Simulation summary

At the GW (G₀W₀@PBE) level, CdZnGe2O6 (space group R3) (in the CdZnSn2O6 lattice) shows a calculated min. direct gap of 2.097 eV.
According to PBE0, CaLa2TiO6 (space group P21/c) (+1.5% uniaxial strain along [010]) has a calculated min. direct gap of 5.758 eV.
According to LAK, a sheet of BiSb3Te6 (+1.5% biaxial strain in its plane) has a calculated min. direct gap of 0.979 eV.
At the hybrid DFT (HSE06) level, ScGa2AlO6 (space group R3) (on the lattice of ScIn2AlO6) shows a calculated min. direct gap of 3.824 eV.
At the DFT (r2SCAN) level, wurtzite BP shows a calculated min. direct gap of 2.896 eV. In experiments on BP (F-43m), the smallest direct gap is 4.25 eV (film, photo- and electroreflectance).
According to rev-vdW-DF2, PbO (space group Cmce) has a calculated min. direct gap of 1.815 eV. In the lab, PbO (P4/nmm) shows a smallest direct gap of 2.84 eV (300 K, optical absorption).
At the HSE06@PBE level, Mg3ZnS2Se2 (space group I4/mmm) (+1.5% uniaxial strain along [100]) shows a calculated min. direct gap of 1.974 eV.
According to DFT (r2SCAN), Cd2SSe (space group P-6m2) (+2.4% biaxial strain in the (0001) plane) has a calculated min. direct gap of 0.669 eV.
At the HSE03 level, FeS2 (space group Pnnm) (in the FeSe2 lattice) shows a calculated min. direct gap of 2.417 eV.
According to DFT (r2SCAN), Ga3AlN4 (space group Cm) has a calculated min. direct gap of 2.898 eV. Experimentally, Ga3AlN4 (alloy, P63mc) has a band gap of 3.95 eV (film, 106 nm, 300 K, spectroscopic ellipsometry).
According to r2SCAN+D3(BJ), Al4P3As (space group R3m) has a calculated min. direct gap of 2.601 eV.
At the HSE06@PBE level, quartz-type GaPO4 ((0001)-plane biaxial strain: +1.2%) shows a calculated min. direct gap of 6.402 eV. As measured, unstrained GaPO4 (P3121) has a band gap of 7.1 eV.
According to GW (G₀W₀@PBEsol), wurtzite MgTe ((0001)-plane biaxial strain: -1.2%) has a calculated min. direct gap of 3.708 eV. Experiment gives unstrained MgTe (β, wurtzite, P63mc) a band gap of 3.49 eV (direct).
At the HSE06@PBE level, B3As2Sb (space group P3m1) shows a calculated min. direct gap of 2.284 eV.
At the HSE06@PBE level, In2GaAlO6 (space group Cm) shows a calculated min. direct gap of 3.498 eV.
According to DFT (PBE), a two-dimensional crystal of Ti2Se3S (under an in-plane biaxial strain of +3%) has a calculated min. direct gap of 0.789 eV.